formula; space group; case; functional; remark; result; experiment
Ni2Sn3; P-3m1; -; r2SCAN; -; "density 8.324 g/cm³; mean distance to the nearest neighbour 2.636 Å; lattice constant a 4.263 Å; lattice constant c 6.002 Å; mean distance from the Sn site to its first shell of neighbours 2.925 Å"; -
rhombohedral Hf2PtNiGe2; R3m; keeping the Ti2PtNiGe2 lattice; GW (G₀W₀@r2SCAN); -; calculated smallest direct gap 1.769 eV; -
trigonal CsYSe2; P-3m1; -; PET-OMat-S (machine-learned potential); -; "lowest optical phonon at the zone centre (negative if imaginary) 42.79 cm⁻¹; mean lattice thermal conductivity at 300 K 2.089 W/(m K); lattice thermal conductivity across the c axis at 300 K 2.534 W/(m K); lattice thermal conductivity along the c axis at 300 K 1.198 W/(m K); mean lattice thermal conductivity at 300 K with a single isotope of each element 2.099 W/(m K)"; -
monoclinic Ba2YAg5S6; C2/m; (010) biaxial strain, ε = +0.5%; r2SCAN0; -; calculated band gap 2.99 eV; -
orthorhombic SnSi3O8; Immm; -; r2SCAN; -; energy of formation -2.50 eV per atom; -
chalcopyrite zinc tin phosphide; -; +2.4% biaxial strain parallel to (100), zero out-of-plane strain; PET-OMat-S+D3(BJ) (machine-learned potential); -; "energy relative to the unstrained cell 12.17 meV/atom; mean in-plane stress, positive in tension 3.435 GPa"; -
cubic barium silicofluoride; Fm-3m; -; r2SCAN; -; mean electron mass 0.63 electron masses; -
Ta2O5; Cmmm; started as P2/m; r2SCAN; -; volume 13.8 Å³ per atom; Ta2O5 (Pmmm): volume 12.73 Å³/atom (diffraction)
Sr2PdZn; R3m; -; PBEsol; -; "elastic constant C33 28.85 GPa; elastic constant C44 6.66 GPa; Drude plasma energy (mean over directions) 3.879 eV; Drude plasma energy (in the basal plane) 3.876 eV; Drude plasma energy (along c) 3.885 eV; resistivity times mean free path, ρλ (mean over directions) 19.27 10⁻¹⁶ Ω m²"; -
WO3; P-421m; -2.25% biaxial strain in the (100) plane; TM; -; mean in-plane stress, positive in tension -1.903 GPa; -
ZnHgGe2O6; R3; -; mTASK; -; mean electron mass 0.20 electron masses; -
rhombohedral PdNiO2; R-3m; (0001) biaxial strain, ε = -1%; HSE06; -; volume 10.4 Å³ per atom; -
trigonal RbRhS2; P-3m1; -; PET-OMAD-S (machine-learned potential); -; energy of formation -0.78 eV per atom; -
tetragonal Mg2NbRh4In; P4/mmm; -; r2SCAN; -; "resistivity from phonons at 300 K (in the basal plane) 13.60 μΩ cm; resistivity from phonons at 300 K (along c) 8.623 μΩ cm; electron-phonon coupling constant λ 0.123; electrons' mean free path at 300 K 23.59 nm"; -
tetragonal MoMnFeAl; P4mm; (100) biaxial strain, ε = +1.2%; MACE-MPA-0 (machine-learned potential); without LO-TO splitting; top optical phonon 287 cm⁻¹; -
HfNbBN; R3m; on the lattice of HfNbCN; PBEsol+DMFT; -; calculated band gap 0.00 eV; -